| Crystal | Symmetry | Case | Theory | Remark | Result | lab value |
|---|---|---|---|---|---|---|
| Au2SnBi(11-20) | P-6m2 | film thickness 8.9 Å | HISS | - | D(E) averaged from about 0.2 eV below to about 0.2 eV above E_F 0.321 states/eV per atom | - |
| SrMgAu2Ga2(10-10) | P-3m1 | film thickness 3.9 Å | r²SCAN+SOC | doubtful | D(E) averaged from about 0.2 eV below to about 0.2 eV above E_F 0.505 states/eV per atom | - |
| Sr2Pd4P3Sb | P-4m2 | Pb substituting for Sb, 1 in 4 | r²SCAN+SOC | - | ΔE_sub 0.60 eV | - |
| TaNb2W8 | C2/m | (100) surface, 7.8 Å film | r2SCAN meta-GGA | - | WF 3.88 eV | - |
| Au3InSbBi(010) | P21/m | film thickness 8.2 Å | AM05 | doubtful: it includes the strain energy of another functional's geometry | surface energy σ 0.54 J/m² | - |
| Hf4C2AsS | P-6m2 | Si substituting for As, 1 in 4 | r2SCAN meta-GGA | - | a-axis lattice constant 3.384 Å; unit cell dimension c 12.34 Å; ⟨d⟩ from the doped site to its 6 NNs 2.753 Å; relative variation of the volume per atom -0.242 % | - |
| K2LiScCl6 | I4/m | substitutional Ba impurity at the K site (Ba_K), 1 out of 10 | SCAN+rVV10 | - | calculated widest band gap in the vicinity of the Fermi level 4.464 eV; calculated gap between the highest occupied and lowest unoccupied levels 0.000 eV | - |
| scandium aluminate perovskite | Pnma | substitutional Lu impurity at the Sc site (Lu_Sc), 1 out of 8 | HSE06 hybrid DFT | - | calculated widest band gap in the vicinity of the Fermi level 6.559 eV; calculated gap between the highest occupied and lowest unoccupied levels 6.559 eV | - |
| MgTiCuIn | P4mm | - | PET-OMat-S (machine-learned potential) | - | shear modulus (VRH average) 39.72 GPa; Hill Young's modulus E_H 101.4 GPa; elastic modulus C11 120.4 GPa; elastic modulus C12 56.65 GPa; elastic modulus C13 53.17 GPa; elastic modulus C33 115.2 GPa | - |
| Al6P5As | C222 | substitutional N impurity at the As site (N_As), 1 out of 6 | TASK | - | calculated widest band gap in the vicinity of the Fermi level 2.321 eV; calculated gap between the highest occupied and lowest unoccupied levels 2.321 eV | - |
| ScNaNb2O7 | C2 | - | PET-OMat-S (machine-learned potential) | - | volume 15.2 Å^3/atom | - |
| In4La2PtLi | Pm | - | HSEsol | - | calculated bandgap 0.00 eV | - |
| La2Pd4AuSb3 | C222 | - | DFT-LDA | - | D(E) averaged from about 0.4 eV below to about 0.4 eV above E_F 0.469 states/eV per atom | - |
| ordered Hg0.5Zn0.5S(11-20) | R3m | film thickness 5.9 Å | GGA-PBEsol | - | surface energy σ 0.34 J/m² | - |
| Zr6Sc2Si | Immm | - | MACE-MPA-0 (machine-learned potential) | - | shear modulus (VRH average) 33.14 GPa; Hill Young's modulus E_H 87.53 GPa; maximum zone-centre phonon frequency ω_max of the modelled cell 236.3 cm-1; mixing energy relative to Sc8Si and Zr8Si in the I4/mmm structure -1.973 meV/atom; ν (Hill average) 0.321; longitudinal acoustic velocity (polycrystalline average) 4.710 km s⁻¹ | - |
| Zr5Pb3As | P63/mcm | substitutional Zn impurity at the As site (Zn_As), 1 out of 4 | GGA-PBEsol | - | D(E) averaged from about 0.4 eV below to about 0.4 eV above E_F 0.566 states/eV per atom | - |
| VSnPt2Se8 | C2/m | isolated sheet, 1-layer | HSE06 hybrid DFT | - | largest atomic spin magnetic moment 1.198 Bohr magnetons | - |
| Sc4RuCo | I422 | - | HSE03 | - | D(E) averaged from about 0.4 eV below to about 0.4 eV above E_F 0.772 states/eV per atom | - |
| Pt2Pd3Zn2(100) | C2/m | film thickness 13.1 Å | GGA-PBEsol | - | D(E) averaged from about 0.2 eV below to about 0.2 eV above E_F 0.806 states/eV per atom | - |
| Nb10MoW | C2/m | - | vdW-DF3-opt2 | - | D(E) averaged from about 0.4 eV below to about 0.4 eV above E_F 1.183 states/eV per atom | - |
| CaPtSi(010) | Pnma | film thickness 6.5 Å | rev-vdW-DF2 | - | WF 3.52 eV | - |
| Pt9AlSn2 | P4/mmm | - | OFR2 | - | D(E) averaged from about 0.4 eV below to about 0.4 eV above E_F 0.413 states/eV per atom | - |
| CuNbO3 | P-1 | (010) surface, 18.0 Å film | HISS | - | ionization potential (IP) 6.45 eV | - |
| CsGaBiH | P3m1 | - | GGA-PBEsol | - | B_0 23 GPa | - |
| CaRhN | P4/mmm | - | PET-MAD-S 1.6 (machine-learned potential) | - | elastic modulus C44 29.70 GPa; ν (Hill average) 0.329 | - |
| selenium(111) | Pm-3m | film thickness 9.7 Å | r²SCAN+D3(BJ)-ATM | doubtful: the gap is so narrow that the bands may be crossed or inverted | calculated lowest direct bandgap 0.784 eV | bulk Se (P3221): smallest direct gap 1.95 eV (at an unstated temperature) |
| cadmium sulphide(11-20) | R3m | film thickness 10.3 Å | GGA-PBEsol | - | ionization potential (IP) 6.03 eV | CdS (phase not stated): ionisation energy 7.26 eV (photothreshold) |
| Cs2Ba3Cu2Sb2S10 | P-1 | substitutional Te impurity at the S site (Te_S) (site 1 of 5), 1 out of 20 | GGA-PBEsol | - | ΔE_sub 0.83 eV | - |
| HgZnCdSSe2 | P1 | - | Stillinger-Weber (force field) | - | shear modulus (VRH average) 28.31 GPa; Hill Young's modulus E_H 73.68 GPa; mixing energy relative to HgZn2SSe2 and HgCd2SSe2 in the Cm structure 4.964 meV/atom; ν (Hill average) 0.301; longitudinal acoustic velocity (polycrystalline average) 3.987 km s⁻¹; S-wave velocity of the polycrystalline material 2.126 km s⁻¹ | - |
| FePd2O6 | P-31m | isolated sheet, 1-layer | r²SCAN+rVV10 | doubtful | net spin moment 0.44 Bohr magnetons per atom | - |
| KTl | Cmce | - | AM05 | - | calculated gap between the highest occupied and lowest unoccupied levels 0.139 eV | - |
| ordered Hf0.75Ti0.25Se1.25Te0.75 | P3m1 | substitutional Sb impurity at the Se site (Sb_Se) (site 5 of 5), dopant: Sb, 20% | HSE06+D3(BJ) | - | D(E) averaged from about 0.4 eV below to about 0.4 eV above E_F 0.227 states/eV per atom | - |